Computed values

sodium telluride (Na2Te) [Pnma, orthorhombic], (010) face, thickness t = 7.2 Å | PBE0@PBE | VBM depth below vacuum: 5.5 eV
Ag4Pb2HfSnSe8 [C2, monoclinic] | DFT-PBE | average nearest-neighbor distance around Sn (CN = 4): 2.603 Å | average nearest-neighbor distance around Hf (CN = 4): 2.535 Å
InGa3Se3S [P3m1] | PBE+D3(BJ) | calculated max. energy gap near E_F: 0.780 eV | calculated E_LUMO − E_HOMO: 0.780 eV
NbPS [Immm, orthorhombic], (001) face, thickness t = 12.0 Å | DFT-PBE | electronic DOS in a window of about ±0.2 eV centered on the Fermi energy: 0.316 states/eV per atom
Al12P10SbAs [Amm2, orthorhombic] | DFT-PBE | average nearest-neighbor distance around Sb (CN = 4): 2.608 Å
MgHgZn3S5 [R3m, rhombohedral], (11-20) face, thickness t = 5.8 Å | DFT-PBEsol | calculated E_g (direct): 2.027 eV
WC-type MoN [P-6m2], (11-20) surface, 7.1 Å film | DFT-r2SCAN | electronic DOS in a window of about ±0.2 eV centered on the Fermi energy: 0.620 states/eV per atom
HfWN2 [P-6m2], O substituting for N, 1 in 18 | DFT-PBE | electronic DOS in a window of about ±0.4 eV centered on the Fermi energy: 0.398 states/eV per atom
AuAlAsBr [Cc], (010) surface, 18.2 Å film | DFT-PBE | VBM depth below vacuum: 5.3 eV
Sb2AsNF [C2/m], neutral Sb vacancy (next to 3 N), 30-atom cell | DFT-PBE | average outward displacement of the defect's nearest neighbors: 0.617 Å | maximum displacement of a host atom from its unrelaxed position: 1.812 Å
Li4Cd2SnPd [P4/mmm, tetragonal] | LAK | electronic DOS in a window of about ±0.4 eV centered on the Fermi energy: 0.264 states/eV per atom
Al3As2Sb [Imm2, orthorhombic], neutral arsenic-on-aluminum antisite (next to 2 As and 2 Sb), 30 atoms per supercell, pure elements as reference | DFT (LDA) | formation enthalpy: 2.0 eV
HfTa3WC5 [Cm, monoclinic], neutral carbon vacancy (site 3 of 5), supercell of 30 atoms | rev-vdW-DF2 | electronic DOS in a window of about ±0.4 eV centered on the Fermi energy: 0.322 states/eV per atom
YScN2 [C2/m, monoclinic], (010) face, thickness t = 8.3 Å | DFT (LDA) (remark: doubtful: it includes the strain energy of another functional's geometry) | surface energy per unit area: 2.7 J m-2
GaSb, (11-20) film, about 8 Å thick, with As for the outermost Sb | PBE+D4 | conduction band minimum below the vacuum level: 3.6 eV
Sr3HfTa2O9 [Cmmm] | MACE-MPA-0 (machine-learned potential) | G_VRH: 73.79 GPa | aggregate Young's modulus Y (VRH): 193.1 GPa | maximum phonon frequency at Γ (simulation cell): 634.9 cm-1 | Hill-averaged Poisson ratio: 0.308 | aggregate compressional wave velocity V_P: 5.887 km/s | transverse wave speed c_T in a polycrystalline solid: 3.100 km/s
Li2Sb2Se3S [Pm, monoclinic] | DFT-HSE06 (remark: doubtful: it includes the strain energy of another functional's geometry) | mixing enthalpy with respect to P21/m LiSbS2 and P21/m LiSbSe2: 17.71 meV atom⁻¹
MgZnSi2N4 [P21, monoclinic], neutral silicon-on-nitrogen antisite (site 2 of 4), 32 atoms per supercell, pure elements as reference | DFT-PBE | formation enthalpy: 6.1 eV
Sn3Ge6Se2S4Te3 [Cm] | DFT-PBE | ΔE_f: -0.2 eV/atom
CdZnO2 [Pmm2], neutral Zn vacancy, under +1% of biaxial strain in the (100) plane (on the ordered crystal's own axes), 32-atom cell | DFT-PBE | average outward displacement of the defect's nearest neighbors: 0.442 Å | maximum displacement of a host atom from its unrelaxed position: 0.480 Å
HfTiCSi [Pm], Ga substituting for Si (6-fold site), 1 in 8 | r2SCAN+SOC | electronic DOS in a window of about ±0.4 eV centered on the Fermi energy: 0.393 states/eV per atom
Ba2ZrSnO6 [P4/mmm] | HSE06@PBE | calculated max. energy gap near E_F: 3.585 eV | calculated E_LUMO − E_HOMO: 3.585 eV [experiment: BaZr0.5Sn0.5O3 (alloy, Pm-3m): band gap = 4.2 eV (UV-vis diffuse reflectance at room temperature)]
TiSn2Se6 [C2/m], sheet, 2 layers | PBE+D3(BJ) | electronic DOS in a window of about ±0.2 eV centered on the Fermi energy: 0.252 states/eV per atom
Mo2Te3S [Cm, monoclinic], two-dimensional crystal, 1-layer slab | SevenNet-l3i5 (machine-learned potential) (remark: doubtful: it includes the strain energy of another functional's geometry) | ΔE_f: -0.4 eV/atom